First-principles data

Zn2SiO4 (R-3); HSEsol; theoretical least direct gap: 4.81 eV [experiment: band gap = 5.4 eV (willemite)]
cubic ThO2 (thorium dioxide) (Fm-3m); HSE06, corrected for spin-orbit coupling; theoretical least direct gap: 6.19 eV [experiment: band gap = 5.4 eV (fluorite (cubic), single crystal, spectroscopic ellipsometry)]
orthorhombic Cs2HgCl4 (cesium tetrachloromercurate) (Pnma); PBE0; theoretical least direct gap: 5.17 eV
monoclinic Pb2VO2(SeO3)2Cl (P21); LDA; theoretical least direct gap: 1.31 eV
cesium silver indium chloride double perovskite (Fm-3m), on the r2SCAN+rVV10 structure; G0W0@r2SCAN; theoretical least direct gap: 3.09 eV
olivine-type cadmium orthogermanate (Pnma), on the r2SCAN structure; DD-RSH-CAM with spin-orbit coupling; theoretical least direct gap: 4.29 eV
Bi2I4O13 (P212121), on the r2SCAN structure; PBE0; theoretical least direct gap: 5.19 eV
chalcopyrite silver gallium selenide; GGA-PBEsol; theoretical least direct gap: 0.23 eV [experiment: band gap = 1.7 eV (optical absorption edge)]
EuWO4 (I41/a); r2SCAN+D3 (remark: D3 may have made this false); theoretical least direct gap: 0.23 eV
monoclinic KSb (P21/c); r2SCAN0; theoretical least direct gap: 2.02 eV [experiment: band gap = 0.9 eV]
half-Heusler HoNiSb; r2SCAN0 (remark: 4f levels left out); theoretical least direct gap: 2.20 eV
Cd4As2I3 (Pa-3); HSE06, corrected for spin-orbit coupling; theoretical least direct gap: 2.02 eV
double perovskite Sr2CaWO6 (P21/c); PBE0; theoretical least direct gap: 5.52 eV [experiment: optical gap = 3.6 eV (at room temperature, from the onset of optical absorption)]
CaZn2P2 (P-3m1); LAK; theoretical least direct gap: 1.78 eV
K3SmAs2S8 (C2/c); HSE06 (remark: 4f levels left out); theoretical least direct gap: 3.06 eV [experiment: band gap = 2.2 eV (UV/vis/NIR spectroscopy)]
orthorhombic YFeO3 (Pnma); BEEF-vdW; theoretical least direct gap: 0.83 eV [experiment: band gap = 2.58 eV]
rhombohedral B6P (boron subphosphide) (R-3m); r2SCANh; theoretical least direct gap: 3.37 eV
orthorhombic silver chromate; PBE+U; theoretical least direct gap: 1.39 eV
orthorhombic lanthanum indate (Pnma), on the r2SCAN structure; QSGW; theoretical least direct gap: 5.85 eV
rock-salt silver bromide (Fm-3m); HSE06; theoretical least direct gap: 3.67 eV [experiment: AgBr (phase not stated): smallest direct gap = 4.44 eV (4.2 K, exciton peak plus binding energy, optical absorption)]
Ga4SnSe7 (Pc), on the r2SCAN+rVV10 structure; an optimally tuned hybrid with spin-orbit coupling; theoretical least direct gap: 3.07 eV [experiment: band gap = 2.55 eV (monoclinic, single crystal)]
defect chalcopyrite zinc indium telluride; r2SCANh; theoretical least direct gap: 1.85 eV [experiment: smallest direct gap = 1.87 eV (reflectivity)]
orthorhombic calcium chloride (Pnnm); r2SCAN0; theoretical least direct gap: 8.14 eV [experiment: band gap = 10.5 eV (single crystal, XPS and quantum yield)]
cubic BaTiO3 (Pm-3m); HSEsol; theoretical least direct gap: 3.30 eV [experiment: band gap = 3.41 eV (thermal gap from high-temperature equilibrium conductivity (above 600 C), conductivity minimum vs PO2)]